Computed values

NiFeIr2 (space group I-4m2, No. 119)
functional: r2SCAN
average volume per atom: 12.9 Å³/atom

CuGaW2O6 (space group R3)
functional: HISS
average volume per atom: 10.4 Å³/atom

In5AlAs3Bi3 (space group P3m1, No. 156), [11-20] axis strained uniaxially by -2%
functional: PET-OMat-S+D3(BJ) (machine-learned potential)
average volume per atom: 32.1 Å³/atom

Rb2K2Sr3CaAs4 (space group Fmm2)
functional: PBEsol
average volume per atom: 36.8 Å³/atom

cristobalite-type AlPO4 (space group I-4, No. 82)
functional: r2SCAN
average volume per atom: 15.4 Å³/atom
measured: AlPO4 (P3221): volume 12.88 Å³/atom (298 K, diffraction)

Ag3Pd (space group I4/mmm, No. 139)
functional: PBEsol
average volume per atom: 16.0 Å³/atom

Pt2NbMg (space group P4/mmm, No. 123)
functional: r2SCAN-L
average volume per atom: 16.0 Å³/atom

Al (space group P-62m, No. 189)
functional: PBEsol
average volume per atom: 16.6 Å³/atom
measured: Al (Fm-3m): volume 16.60 Å³/atom (diffraction)